crystal; symmetry; case; method; remark; result; measured
La3N2Cl3; Cmcm, no. 63; -; r²SCAN+rVV10; -; volume 22.3 Å³ per atom; -
In3SbSe2; I4/mmm, no. 139; -; r²SCAN+rVV10; -; energy of the cheapest swap of two unlike atoms 0.94 eV; -
Ta8Ru; R-3, no. 148; (0001) slab; r²SCAN+rVV10; -; work function 3.85 eV; -
PbS; Cmcm, no. 63; Ge interstitial (Ge_i); the study of a defect (r²SCAN+rVV10, against HSE06's band edges); -; "defect's formation energy in mid-gap, under the growth that favours it 1.25 eV; interstitial's formation energy in mid-gap, from its element 1.25 eV"; -
ScGe2; Cmcm, no. 63; (130) slab; r²SCAN+rVV10; -; work function 4.23 eV; -
Sc15InTa16O64; C2, no. 5; -; r²SCAN; -; theoretical band gap 4.57 eV; -
La2Ni; Pnma, no. 62; -; PBEsol; -; bulk modulus 45 GPa; -
Er2Os; Pnma, no. 62; -; r²SCAN; -; "density 12.69 g/cm³; energy above competing phases 37 meV/atom; states at Fermi level 0.30 per eV per atom"; -
In2TeS4; I4/m; -; r²SCAN; -; electronic permittivity by r2SCAN 6.95; -
cubic perovskite PbTiO3; -; -; DD-r²SCANH with spin-orbit coupling; -; theoretical band gap 2.79 eV; -
Sr2Au3In2; Cmcm, no. 63; -; r²SCAN; -; "density 9.15 g/cm³; energy above competing phases 3 meV/atom; cohesive energy 3.38 eV/atom; states at Fermi level 0.41 per eV per atom"; -
LiRh2Si2; P4/mbm, no. 127; (201) slab; r²SCAN; -; work function 4.52 eV; -
MnCoGe; P63mc, no. 186; (10-12) slab; r²SCAN; on the first side of (10−12), next to Co and Mn; energy of NH3's fragments side by side in r2SCAN -0.57 eV; -
AgZn15O12S4; Cm; -; r²SCAN; -; "density 5.36 g/cm³; energy above competing phases 129 meV/atom; cohesive energy 3.49 eV/atom"; -
wurtzite LiBr; -; -; r²SCAN; -; volume 25.0 Å³ per atom; LiBr (Fm-3m): volume = 20.81 Å³/atom (diffraction)
Sc4HfN5; Immm, no. 71; C interstitial (C_i); r²SCAN; -; "binding energy of one added C atom -4.48 eV; volume that one added C atom takes up 13.0 Å³; change of the cell's net moment with one C atom added 0.00 μB"; -
HfTi2O6; C2/m; -; r²SCAN+rVV10; -; bulk modulus 174 GPa; -
TbIrGa3; Pnma, no. 62; -; r²SCAN; -; volume 18.6 Å³ per atom; -
RaNb2O6; P21/c, no. 14; -; r²SCAN; -; formation energy -3.08 eV per atom; -
ScNb4C4; I4/m, no. 87; -; r²SCAN; -; bulk modulus 225 GPa; -
Sc2GeO5; C2/c; -; HSE06; -; "theoretical least direct gap 6.21 eV; density 3.98 g/cm³; energy above competing phases -18 meV/atom"; -
VSiO3; C2/c, no. 15; -; r²SCAN+U; -; bulk modulus 148 GPa; -
ErPd3S4; Pm-3n; -; r²SCAN; 4f moments left out; magnetic moment 0.00 μB per atom; -
ZnTiNb2O8; C2/c, no. 15; (010) slab; r²SCAN; -; surface energy 0.79 J/m²; -
Cu2CdSnTe2S2; Fmm2, no. 42; (001) slab; r²SCAN; on the second side of (001), nearest to Cu and S; "barrier to splitting gaseous H2 in r2SCAN 1.504 eV; energy of H2's fragments side by side in r2SCAN 1.44 eV; transition-state energy for splitting H2 in r2SCAN 1.50 eV"; -
Cd15CrSi16N32; P1; -; r²SCAN; -; bulk modulus 191 GPa; -
Fe3CoGa; Cm, no. 8; -; r²SCAN; -; volume 12.0 Å³ per atom; -
GdRhIn; P-62m; -; r²SCAN; -; "density 9.67 g/cm³; energy above competing phases 9 meV/atom; cohesive energy 4.75 eV/atom; states at Fermi level 0.60 per eV per atom"; -
LuSi2; P6/mmm; (10-11) surface; r²SCAN; on (10−11), N next to Lu, H to Lu and Si; "barrier to splitting adsorbed NH3 in r2SCAN 1.40 eV; barrier to splitting gaseous NH3 in r2SCAN 0.42 eV; transition-state energy for splitting NH3 in r2SCAN 0.416 eV"; -
Sr2BeN2; I4/mmm, no. 139; -; r²SCAN; -; "shear modulus 31 GPa; Young's modulus 81 GPa"; -
KAg2Te2; I4/mmm, no. 139; -; r²SCAN+rVV10; -; formation energy -0.46 eV per atom; -
BaCu2SnS4; Ama2; -; r²SCAN+rVV10; -; bulk modulus 54 GPa; -